{"formula": "MoW2Se6", "sg": "P-6m2, No. 187", "case": "1.5 GPa", "xc": "mTASK", "calculated smallest valence-to-conduction band gap at the same k-point [eV]": 1.448}
{"formula": "Zn2Be4Se5Te", "sg": "P3m1, No. 156", "case": "+1% biaxial strain parallel to (0001), zero out-of-plane strain", "xc": "GW (G₀W₀@HSE06)", "calculated smallest valence-to-conduction band gap at the same k-point [eV]": 3.436}
{"formula": "Sr5N2Se2", "sg": "C2/m, No. 12", "case": "(001)-plane biaxial strain: +1.5%", "xc": "HSE", "calculated smallest valence-to-conduction band gap at the same k-point [eV]": 1.683, "directionally averaged hole effective mass (harmonic mean) [m_0]": 1.621, "E(ε) − E(0) [meV per atom]": 3.709, "average in-plane stress (tensile positive) [GPa]": 1.512}
{"formula": "ZnMgSSe", "sg": "Pm, No. 6", "case": "(001)-plane biaxial strain: +1.6%", "xc": "HSE", "calculated smallest valence-to-conduction band gap at the same k-point [eV]": 3.141}
{"formula": "Al4SnSiTe2", "sg": "I-4", "case": "+1% biaxial strain in the (001) plane", "xc": "SOGGA11-X", "calculated smallest valence-to-conduction band gap at the same k-point [eV]": 3.131}
{"formula": "Sn3HgPb2S6", "sg": "C2/m, No. 12", "xc": "N12-SX", "calculated smallest valence-to-conduction band gap at the same k-point [eV]": 0.831, "median of the optical transition energies [eV]": 2.978}
{"formula": "CuPN2", "sg": "I-42d, No. 122", "case": "-2.4% strain along the [001] axis, no transverse cell relaxation", "xc": "GGA-PBEsol", "calculated smallest valence-to-conduction band gap at the same k-point [eV]": 1.970}
{"formula": "SnGeO2", "sg": "P4/nmm", "xc": "vdW-DF-cx", "calculated smallest valence-to-conduction band gap at the same k-point [eV]": 0.698}
{"formula": "PbSnGe4Si10", "sg": "Amm2, No. 38", "case": "(010)-plane biaxial strain: -0.75%", "xc": "evGW@r²SCAN", "calculated smallest valence-to-conduction band gap at the same k-point [eV]": 0.834}
{"formula": "elpasolite LaLiCs2I6", "xc": "HSE12s", "calculated smallest valence-to-conduction band gap at the same k-point [eV]": 4.081}
{"formula": "RaAs2O6", "sg": "P-31m, No. 162", "case": "+1.6% uniaxial deformation along [1-100]", "xc": "HSE", "calculated smallest valence-to-conduction band gap at the same k-point [eV]": 5.378, "E(ε) − E(0) [meV per atom]": 2.131, "longitudinal stress in uniaxial tension (+) or compression (−) [GPa]": 3.179}
{"formula": "UCa2As2O10", "sg": "C2/m, No. 12", "xc": "r²SCAN", "calculated smallest valence-to-conduction band gap at the same k-point [eV]": 2.288}
{"formula": "Cd2K2STeSe", "sg": "Cm, No. 8", "case": "(001)-plane biaxial strain: +1.5%", "xc": "HSE", "calculated smallest valence-to-conduction band gap at the same k-point [eV]": 2.194, "E(ε) − E(0) [meV per atom]": 1.123, "average in-plane stress (tensile positive) [GPa]": 0.484}
{"formula": "Al3Ga2AsSb4", "sg": "Cm, No. 8", "case": "+2% uniaxial deformation along [010]", "xc": "sX-LDA", "calculated smallest valence-to-conduction band gap at the same k-point [eV]": 0.733}
{"formula": "C6H6F8O6", "sg": "C2/c, No. 15", "case": "4 GPa", "xc": "HSE06+D3(BJ)", "calculated smallest valence-to-conduction band gap at the same k-point [eV]": 6.586}
{"formula": "Mg3Zn4S5Se2", "sg": "R3m", "xc": "AK13", "calculated smallest valence-to-conduction band gap at the same k-point [eV]": 3.475}
{"formula": "zircon lutetium orthovanadate", "observed": "optical gap 3.76 eV (at an unstated temperature, by optical absorption, on a single crystal)", "xc": "DD-PBE0", "calculated smallest valence-to-conduction band gap at the same k-point [eV]": 5.096}
{"formula": "C14H8O2", "sg": "P21/c, No. 14", "xc": "HSE12", "calculated smallest valence-to-conduction band gap at the same k-point [eV]": 3.933, "directionally averaged hole effective mass (harmonic mean) [m_0]": 3.414}
{"formula": "CS14", "sg": "R-3m, No. 166", "case": "2 GPa", "xc": "evGW0@r²SCAN", "calculated smallest valence-to-conduction band gap at the same k-point [eV]": 4.378}
{"formula": "Y4CaSrO8", "sg": "Amm2, No. 38", "case": "(001)-plane biaxial strain: -1.2%", "xc": "r²SCAN", "calculated smallest valence-to-conduction band gap at the same k-point [eV]": 3.655}
{"formula": "C12H6N2O2S", "sg": "P21/c, No. 14", "case": "2 GPa", "xc": "HSE06+D3", "calculated smallest valence-to-conduction band gap at the same k-point [eV]": 3.175, "directionally averaged hole effective mass (harmonic mean) [m_0]": 2.083}
{"formula": "Ga2CdZn3N2O4", "sg": "P1, No. 1", "case": "+1.5% uniaxial deformation along [100]", "xc": "TASK", "calculated smallest valence-to-conduction band gap at the same k-point [eV]": 1.885}
{"formula": "Sc2InAgSe4", "sg": "P2/m", "xc": "HSE", "calculated smallest valence-to-conduction band gap at the same k-point [eV]": 0.650}
{"formula": "Be2BO3H", "sg": "R-3c", "case": "+3% biaxial strain in the (0001) plane", "xc": "mTASK", "calculated smallest valence-to-conduction band gap at the same k-point [eV]": 9.697}